DFT results

rock-salt YN [Fm-3m], +1% biaxial strain in the (001) plane by PET-OMAD-S (machine-learned potential) -> lowest ω_opt(Γ) (< 0 if imaginary) 200.1 cm⁻¹
LaScAg2F8 [I4/mmm] by LDA (remark: doubtful: it includes the strain energy of another functional's geometry) -> E_mix (ref. LaAgF4 and ScAgF4, both P4/mmm) 11.64 meV per atom
tetragonal Sr4ZnS5 [I4/mmm] by WC -> calculated direct band gap 1.749 eV
RbCu2VS4 [Ama2] by PBEsol -> volume 22 Å³/atom [measured: volume = 22.71 Å³/atom (293 K, diffraction)]
tetragonal Ga4BSb5 [I-4] by PBEsol -> C13 41.57 GPa, C33 96.62 GPa, C44 47.26 GPa, isotropic Poisson ratio (VRH) 0.238, Vickers hardness predicted by an empirical model 5.686 GPa, speed of sound (longitudinal, polycrystalline) 4.365 km/s
monoclinic ordered SrCaSi0.5Ge0.5O4 [C2] by MACE-MPA-0 (machine-learned potential) -> enthalpy of formation -2.9 eV per atom
LaLu3O4F4 [Imm2] by PBEsol -> lowest ω_opt(Γ) (< 0 if imaginary) 35.71 cm⁻¹, mean clamped-ion dielectric constant 3.799, directionally averaged long-wavelength refractive index 1.949
MgZnSn2As4 [I-4], +1% biaxial strain in the (100) plane by r²SCAN -> lowest ω_opt(Γ) (< 0 if imaginary) 65.93 cm⁻¹
trigonal Hf2SiS6 [P-31m] by r2SCAN+D3(BJ) -> volume 21 Å³/atom
A15 Cr3Ge, -3% equibiaxial strain in (001), other strain components zero by PET-OMAD-S (machine-learned potential) -> lowest ω_opt(Γ) (< 0 if imaginary) 167.6 cm⁻¹
tetragonal TaPd [P4/nmm] by MS-PBEl -> volume 16 Å³/atom
monoclinic K2SnCl2I4 [C2/m] by HSE06 -> electron effective mass 0.50 mₑ
ZrTiSe4Br4 [C2] by r2SCAN+D3(BJ) -> calculated direct band gap 1.099 eV
tetragonal RbTl2NbSe4 [I-42m], 3 GPa by HSE06 -> lattice parameter a 7.704 Å, cell length c 7.970 Å, ρ 6.341 g/cm³, mean nearest-neighbour distance 2.688 Å, shortest Rb nearest-neighbour distance 3.343 Å, first-shell Rb bond distance (max.) 3.985 Å
tetragonal Ba2In2O5 [I-42m] by GW (G0W0 from r2SCAN) -> calculated band gap 2.9 eV [measured: Ba2In2O5 (Ima2): optical gap = 2.94 eV (at an unstated temperature, by diffuse reflectance spectroscopy, on a polycrystal)]
hexagonal Zr4CuGaC2 [P-6m2] by PBEsol -> near-Fermi-level density of states (DOS, window half-width ≈ 0.2 eV) 0.574 states/eV per atom